Computed values

GeSiN2O (Cm) / HSE / calculated energy gap: 4.88 eV
vacancy-ordered double perovskite rubidium hexachloroplatinate, constrained to the Cs2PtCl6 lattice / GGA-PBEsol (remark: without LO-TO splitting) / highest phonon wavenumber at q = 0 (without LO–TO splitting): 334 1/cm
rutile germanium dioxide, biaxially strained by +0.8% in the (001) plane / rigid-ion Morse (force field) / volume per atom: 9.5 Å^3/atom; vs experiment: unstrained GeO2 (P42/mnm): volume = 9.21 Å³/atom (diffraction)
W2S3Se, 2D form, +4% in-plane biaxial strain / PBE0@PBE / calculated energy gap: 2.03 eV
GeTiCSn (R3m, No. 160) / rVV10 / volume per atom: 20.2 Å^3/atom
In8PAs6Sb (Pmm2, No. 25) / PET-OMAD-S (machine-learned potential) (remark: without LO-TO splitting) / highest phonon wavenumber at q = 0 (without LO–TO splitting): 296 1/cm
Au3In2Sn (C2/m) / GGA-PBEsol / ΔEf: -0.10 eV/atom
HfTiNbN3 (P3m1, No. 156) / GGA-PBE / volume per atom: 10.7 Å^3/atom